Measurements on undoped Ca2ZnN2 (crystalline Ca2ZnN2, I4/mmm) find a band gap of 1.6 eV (powder). With PBEsol, we obtain for Cu substituting for Zn in Ca2ZnN2 (I4/mmm) (1 in 5) a computed largest energy gap near the Fermi level of 0.570 eV and a computed HOMO-LUMO gap of 0.000 eV. With HSE06, we obtain for P substituting for Te (6-fold site) in a sheet of VTe5 (1 in 30) a density of states within about 0.4 eV of the Fermi energy of 0.150 states/eV per atom, a spin polarisation near the Fermi level of 19.69 %, a net spin magnetic moment per cell of 6.513 Bohr magnetons and a largest atomic spin magnetic moment of 1.801 Bohr magnetons.